DFT results

According to PBEsol, the (001) surface plane of orthorhombic Ta2HfGe6 in C222, #21 (thickness t = 20.5 Å) has a density of states within about 0.2 eV of the Fermi level of 0.480 states/eV per atom.

At the HSE06@PBE level, the (001) surface plane of anticotunnite Na2S (thickness t = 4.2 Å) shows a computed smallest direct gap of 2.471 eV.

At the r2SCAN level, a neutral Ti vacancy (site 1 of 2) in HfZrTi2O8 in Cm (36-atom cell, from the pure elements) shows a defect formation energy of 16.79 eV.

At the LDA level, monoclinic SbAs7 in Pm, #6 shows a density of states within about 0.4 eV of the Fermi level of 0.164 states/eV per atom.

At the PBEsol level, the (11-20) surface of In3PAsSb in P3m1 (4.4 Å film) shows an electron affinity of 3.64 eV.

According to vdW-DF-C09, S-site Sb (Sb_S) (site 5 of 5) in triclinic ordered SnS1.25Se0.75 in P1, #1 (1 in every 10 substituted) (remark: doubtful: it includes the strain energy of another functional's geometry) has a substitution energy of 1.82 eV.

At the SevenNet-l3i5+D3(BJ) (machine-learned potential) level, neutral O at an interstitial site (O_i) in triclinic Sb2SeTe2 in P1, #1 (30-atom cell, chemical potentials of the pure elements) shows a defect formation energy of -0.95 eV.

At the HSE06 level, triclinic InScSiGeO7 in P1, #1 (remark: doubtful: it includes the strain energy of another functional's geometry) shows an energy of mixing from ScInSi2O7 and ScInGe2O7 in the C2 structure of 5.806 meV/atom.

At the HSE06@PBE level, a two-dimensional structure of hexagonal BN in P-6m2, #187 (2 monolayers) shows a computed band gap of 5.72 eV. When BN (P-6m2) is measured, the optical gap is 5.83 eV (film, 1 layer, UV-vis absorption).

According to rev-vdW-DF2, Ge-site Al (Al_Ge) in trigonal Sc2Ge2Te5 in P-3m1, #164 (1 in every 8 substituted) (remark: doubtful: the moment doesn't fit the electron count, so bands are partly filled on this k-mesh) has a net spin moment of the cell of 0.555 μB and a largest spin moment on one atom of 0.056 μB.

According to PBE+D3(BJ), Bi-site Sn (Sn_Bi) (next to 6 Se) in laitakarite (Bi4Se3) (1 in every 16 substituted) has a lattice constant a of 4.233 Å, a lattice constant c of 40.05 Å, a mean distance from the doped site to its 6 nearest neighbours of 2.984 Å and a change in volume per atom of -0.500 %.

According to PBEsol, TiTaNbC3 in P-3m1 has a lattice constant a of 3.114 Å and a lattice constant c of 15.21 Å.